crystal  space group  system  functional  remark  result  lab value
rhombohedral NiF3  R-3c, #167  -  PBEsol  -  magnetization M 0.25 Bohr magnetons per atom  -
B20 CoSi  P213  -  PBE  -  cell volume per atom 10.8 Å3/atom  -
Pb2ZrHfO6  R3m  +0.8% uniaxial strain along [0001]  r2SCAN  doubtful  shortest Pb nearest-neighbour distance 2.435 angstrom; maximum first-shell bond length around lead 2.444 angstrom  -
ordered Mg0.2Zn0.8O  P3m1, #156  P3m1 order with 20% unlike pairs  PBEsol  -  E_form -1.73 eV per atom  -
CO2  Fddd, #70  -  PBEsol  -  hole eff. mass (directional harmonic avg.) 1.206 mₑ  -
ordered Ba0.5Ca0.5ZrO3  I-42m, #121  on the lattice of BaSrZr2O6  LDA  -  average electron effective mass 0.88 mₑ  -
InAl3O6  Cm  on the lattice of InGa3O6  PBE  -  average electron effective mass 0.29 mₑ  -
ordered BaAgP0.5Sb0.5  P-6m2, #187  -  SevenNet-0 (machine-learned potential)  -  bulk elastic modulus 46 GPa  -
Eu3La2Ir3Al2  I2_13, #199  -  PBE+U  -  cell volume per atom 25.3 Å3/atom  -
SrCaHf2O6  Imm2  -  PBE+U  without LO-TO splitting  highest phonon wavenumber at q = 0 (without LO–TO splitting) 792 cm⁻¹  -
Pt2CuAl  P4/mmm, #123  -1.5% uniaxial strain along [110]  LDA  -  density of states N(E) averaged over approximately E_F ± 0.2 eV 0.187 states/eV per atom; ⟨v_F⟩ 5.778 10⁵ m/s; ΔE vs. the undeformed cell 2.976 meV atom⁻¹  -
BiPTe  P3m1  -  vdW-DF-cx  -  density of states N(E) averaged over approximately E_F ± 0.2 eV 0.053 states/eV per atom  -
rocksalt AlN  -  at 6 GPa  MEAM (force field)  -  cell volume per atom 8.4 Å3/atom  AlN (P63mc) at ambient pressure: volume = 10.43 Å³/atom (diffraction)
Au  -  -  r2SCAN  -  cell volume per atom 17.6 Å3/atom  volume = 16.96 Å³/atom (diffraction)
GaAl2  P-3m1, #164  -  LDA  -  density of states N(E) averaged over approximately E_F ± 0.2 eV 0.384 states/eV per atom; ⟨v_F⟩ 13.66 10⁵ m/s  -
Co3NiSi8  Pm-3m  -4.5% biaxial strain in the (110) plane, other dimensions held  PET-OMAD-S (machine-learned potential)  -  ΔE vs. the undeformed cell 73.18 meV atom⁻¹; ⟨σ_∥⟩ (tension positive) -23.58 GPa  -